Computed values

* Al2 Co1 Cu1 Ni1 [P3m1]: r2SCAN density of states within about 0.4 eV of the Fermi energy 0.570 states/eV per atom
* MgCoZn12 [C2/m], (100) surface, 10.4 Å film: r2SCAN average nearest-neighbor distance 2.541 Å, slab thickness between the outermost nuclei 9.257 Å, minimum nearest-neighbour distance 2.468 Å
* Fe4 S4 Se3 Te1 [Cm]: PET-OMat-S (machine-learned potential) Hill shear modulus 86.84 GPa, Hill Young's modulus E_H 212.8 GPa, largest normal-mode wavenumber at the simulation cell's Brillouin-zone center 399.6 1/cm, mixing energy relative to FeSeS and FeTeS in the P2/m structure 16.52 meV per atom, ν_H 0.225, v_L (polycrystal) 6.273 km s⁻¹
* CuAgBiF8 [Cm]: optB88-vdW (remark: doubtful: it includes the strain energy of another functional's geometry) mixing energy relative to Ag2BiF8 and Cu2BiF8 in the C2/m structure 7.698 meV per atom
* Ge2 Hf1 O8 Ti1 [Cm], neutral antisite Ti on the Ge sublattice (Ti_Ge) (site 2 of 2), 36-atom cell: HSE06 calculated width of the largest electronic gap close to E_F 4.530 eV, calculated HOMO-LUMO energy gap ΔE_HL 4.530 eV
* H6CdI2C2N2O2 [P-1], P substituting for C, 1 in 4: DD-r2SCANH calculated width of the largest electronic gap close to E_F 3.706 eV, calculated HOMO-LUMO energy gap ΔE_HL 3.706 eV, net spin magnetisation per cell 1 Bohr magnetons, maximum spin magnetic moment on a single atom 0.252 Bohr magnetons
* Cl6 Ge1 K1 V1 [P312], neutral native Cl interstitial (Cl_i), 27-atom cell: r2SCANh calculated width of the largest electronic gap close to E_F 0.949 eV, calculated HOMO-LUMO energy gap ΔE_HL 0.886 eV, net spin magnetisation per cell 5 Bohr magnetons, maximum spin magnetic moment on a single atom 1.746 Bohr magnetons
* Pb2 S1 Se1 [Fmmm]: HSE06 calculated min. direct gap 0.849 eV [expt.: PbS0.5Se0.5 (alloy, Fm-3m): band gap 0.33 eV (300 K)]